r²SCAN gives BiCuSeO in P4/nmm (remark: doubtful: it includes the strain energy of another functional's geometry) an enthalpy of formation of -0.8 eV/atom. GGA-PBE predicts that IrCoGeSi(001) surface in P2_1 (9.6 Å film) has a workfunction of 4.5 eV. revPBE gives the (001) surface of Ta in Pm-3n (8.5 Å film) an electronic density of states near the Fermi level (within about 0.2 eV) of 1.438 states/eV per atom. LAK gives TiSiO4(100) surface in Cmmm (12.5 Å film) (remark: doubtful: it includes the strain energy of another functional's geometry) an E_surf of 0.8 J m-2. r²SCAN predicts that α-PbO2-type SnO2(001) surface (5.2 Å film) has a calculated smallest direct gap of 1.462 eV. As measured, SnO2 (Pbcn) has a band gap of 3.74 eV (film, optical transmission). PET-OMat-S (machine-learned potential) predicts that InGa4Al3SbAs7 in Pm has an enthalpy of formation of -0.3 eV/atom. GGA-PBE gives a neutral scandium-on-cadmium antisite (Sc_Cd) in NaScHgCd in P4mm (32-atom cell) an electronic density of states near the Fermi level (within about 0.4 eV) of 0.748 states/eV per atom. r²SCAN predicts that a 2D sheet of TiSnS4 in C2/m (2 layers) has an E_vac − E_CBM of 6.4 eV. PET-OMAD-S+D3(BJ) (machine-learned potential) predicts that a strontium dopant on a barium site (Sr_Ba) in BaAgBi in P6_3/mmc (1 in 8) has a substitution energy of 0.1 eV. MACE-MPA-0 (machine-learned potential) predicts that the (001) surface of AlPO4 in P21 (4.5 Å film) has an E_surf of 0.5 J m-2. GGA-PBEsol gives an antimony dopant on a selenium site (Sb_Se) (next to 1 Hg and 3 Mg) in MgHgSe2 in P3m1 (5.56% Sb) (remark: doubtful: the moment doesn't fit the electron count, so bands are partly filled on this k-mesh) a total spin moment ms of the cell of 0.571 Bohr magnetons and a max. atomic spin moment ms of 0.120 Bohr magnetons. r2SCAN+rVV10 gives Pb3Sn3S5Se in Cm (remark: doubtful: it includes the strain energy of another functional's geometry) an enthalpy of formation of -0.6 eV/atom.